DFT results

| crystal | space group | case | theory | remark | result | experiment |
|---|---|---|---|---|---|---|
| (001)-oriented B1 hafnium mononitride surface | - | film thickness 9.0 Å | RPBE | - | theoretical bandgap 0.00 eV | bulk HfN (Fm-3m): band gap 0 eV (a metal, no gap) |
| ZrRuP | Pnma | (010) surface, 3.9 Å film | DFT-PBEsol | - | avg. NN distance r_NN 2.416 Å; vertical distance between the film's topmost and bottommost nuclei 2.375 Å; minimum atomic pair distance r_min 2.342 Å | - |
| ordered Si0.5Sn0.5 | P3m1 | neutral Si self-interstitial, supercell size: 24 atoms, chemical potential limit: Si-rich | DFT-PBEsol | - | defect formation enthalpy ΔH_f 2.76 eV | - |
| CuGaSTe | R3m | - | AM05 | - | theoretical bandgap 0.15 eV | - |
| Ti6C5N | C2/m | - | DFT (LDA) | - | lattice constant a 5.201 Å; unit cell dimension b 9.002 Å; unit cell dimension c 5.203 Å | - |
| (010)-oriented TiNbB2 surface | Amm2 | film thickness 6.5 Å | DFT-PBEsol | - | density of states within about 0.2 eV of the Fermi energy 0.769 states/eV per atom | - |
| antimony(III) telluride | Immm | - | DFT-PBEsol | - | density of states within about 0.2 eV of the Fermi energy 0.654 states/eV per atom | - |
| ordered Na0.5Li0.5Ta0.5Nb0.5O3 | R3 | - | DFT-HSE06 | doubtful: it includes the strain energy of another functional's geometry | enthalpy of mixing ΔH_mix from the R3 end members Li2TaNbO6 and Na2TaNbO6 17.90 meV atom⁻¹ | - |
| ordered NaMgSb0.75P0.25 | Cm | - | MACE-MPA-0 (machine-learned potential) | - | G_Hill 11.74 GPa; Hill-averaged Young's modulus 30.63 GPa; highest phonon frequency at q = 0 for the cell used in the calculation 315.6 cm⁻¹; enthalpy of mixing ΔH_mix from the P63mc end members NaMgP and NaMgSb 22.54 meV atom⁻¹; Poisson's ratio (Voigt–Reuss–Hill average) 0.305; longitudinal sound velocity v_l (polycrystalline) 4.001 km s⁻¹ | - |
| InB2N3 | P3m1 | Sn substitutional on In (site 2 of 2), substitution level 1/8 | DFT-PBEsol | - | substitutional energy 0.39 eV | - |
| jacutingaite (Pt2HgSe3) | - | Sb substitutional on Hg, 25% Sb doping | DFT-PBE | - | density of states within about 0.4 eV of the Fermi energy 0.222 states/eV per atom | - |
| FeB-type LaSi | Pnma | - | PBE+D4 | - | density of states within about 0.4 eV of the Fermi energy 0.758 states/eV per atom | - |